Simulation summary

hexagonal cadmium telluride, under +2.4% shear between [11-20] and [1-100] by vdW-DF3-opt2 → energy relative to the unstrained cell 0.740 meV/atom, shear stress 0.279 GPa
Fe4CoNi2 (space group Fmm2) by DFT (PBEsol) → density of states within about 0.2 eV of the Fermi level 0.975 states/eV per atom, spin polarisation near the Fermi level -25.96 %, largest spin moment on one atom 2.616 μB
U2Nb (space group P6/mmm, no. 191) by rMS-RPBEl → volume 18.5 Å³/atom
LiRhCo2C (space group P4/mmm, no. 123) by SevenNet-0 (machine-learned potential) → lowest optical phonon at the zone centre (negative if imaginary) -146.2 cm⁻¹
C3H5Cl5NNb (space group Pna21) by r2SCAN+D3(BJ) → volume 17.2 Å³/atom; vs observed: volume 18.20 Å³/atom (293 K, diffraction)
Pd2Co13 (space group P-1, no. 2) by HSE06 hybrid DFT → net magnetic moment 1.77 μB/atom
Fe2Pt2PdNi2 (space group C2/m, no. 12) by DFT (PBEsol) → density of states within about 0.2 eV of the Fermi level 0.912 states/eV per atom, spin polarisation near the Fermi level -49.79 %, largest spin moment on one atom 2.850 μB
C5H6N2O5 (space group P-1, no. 2) by DFT-LDA → hole mass (harmonic mean over directions) 2.144 m_e
In3AlP3Sb (space group Pm, no. 6) by PET-OMAD-S (machine-learned potential) → shear modulus (Hill average) 26.66 GPa, Young's modulus (Hill average) 69.59 GPa, Poisson's ratio (Hill average) 0.305, Vickers hardness (empirical estimate) 4.025 GPa, longitudinal speed of sound in a polycrystal 4.519 km/s, transverse speed of sound in a polycrystal 2.392 km/s
FrKMnF5 (space group Pmmm, no. 47), under +5.4% shear between [001] and [100] by HSE06 hybrid DFT → calculated band gap 4.18 eV
MgInSnPb (space group P4mm, no. 99) by TM → volume 25.5 Å³/atom
Sn4Ge3Si3 (space group Imm2) by PET-OMat-S (machine-learned potential) → volume 27.4 Å³/atom
SiH8 (space group I-4m2, no. 119), under an applied pressure of 1 GPa by evGW@r2SCAN → calculated smallest direct gap 12.07 eV
zirconium silicon selenide (ZrSiSe) (space group P4/nmm, no. 129) by DFT (PBEsol) → lowest optical phonon at the zone centre (negative if imaginary) 114.7 cm⁻¹
cesium hexafluorogermanate (Cs2GeF6) (space group Fm-3m, no. 225) by HISS → calculated smallest direct gap 9.946 eV
CoNi3Pt4 (space group I4/mmm, no. 139) by DFT (PBEsol) → net magnetic moment 0.69 μB/atom
PtNiCu2Al6 (space group P3m1, no. 156), +1% biaxial strain in (0001), no Poisson relaxation by EAM (force field) → energy relative to the unstrained cell 1.894 meV/atom, mean in-plane stress, positive in tension 1.844 GPa
lithium disulfide (LiS) (space group Fm-3m, no. 225) by r2SCAN meta-GGA → density of states within about 0.2 eV of the Fermi level 0.918 states/eV per atom, mean Fermi velocity 4.371 10⁵ m/s, energy relative to the P63/mmc structure 480.9 meV/atom
Hf3TaAl2C2 (space group P-3m1, no. 164), P-3m1 configuration, 0% heteroatomic pairs by r2SCAN meta-GGA → formation energy -0.76 eV/atom
strontium zinc oxide (SrZnO2) (space group R-3m, no. 166), (10-10) in-plane biaxial strain of +1% by MACE-MPA-0 (machine-learned potential) → volume 19.6 Å³/atom; vs observed: unstrained SrZnO2 (Pnma): volume 13.90 Å³/atom (diffraction)
TiNb3CN3 (space group P3m1), -1.2% uniaxial strain along [11-20] by vdW-DF3-opt2 → density of states within about 0.2 eV of the Fermi level 0.430 states/eV per atom
PtNi7 (space group Cmmm, no. 65) by PET-OMat-S (machine-learned potential) → lowest optical phonon at the zone centre (negative if imaginary) 117.9 cm⁻¹
hafnium pentatelluride (HfTe5) (space group Cmcm, no. 63), under uniaxial strain of -1.5% in the [001] direction by B1WC → calculated band gap 0.29 eV; vs observed: unstrained HfTe5 (Cmcm): band gap 0.01 eV (single crystal, 4.2 K, magneto-infrared Landau level spectroscopy)
Mn2Mo (space group C2/m) by SevenNet-l3i5 (machine-learned potential) → bulk modulus 169 GPa
AuAlSnSe4 (space group C2, no. 5), ordered, space group I-4 by GW (G0W0 from HSE06) → median energy of the optical transitions 4.962 eV
Ru2TiNiAl4 (space group P4mm) by HSE06 hybrid DFT → calculated band gap 0.00 eV
MgTaRuCu (space group P42/mmc, no. 131) by PET-OMAD-S (machine-learned potential) → volume 14.8 Å³/atom
CrFePt6 (space group P4/mmm, no. 123), (110) in-plane biaxial strain of -0.8% by MACE-MPA-0 (machine-learned potential) → volume 14.9 Å³/atom
HgCd5Se3Te3 (space group Pm, no. 6) by HSE06 hybrid DFT → calculated smallest direct gap 0.757 eV
CoAg7 (space group Fm-3m) by PET-OMat-S (machine-learned potential) (remark: not the ground state) → volume 17.1 Å³/atom
BaFePtP2 (space group F222, no. 22), under uniaxial strain of -3% in the [110] direction by DFT (PBEsol) → net magnetic moment 0.00 μB/atom
Sb4O2S2TeSe (space group P1, no. 1) by MACE-MPA-0+D3(BJ) (machine-learned potential) → volume 23.2 Å³/atom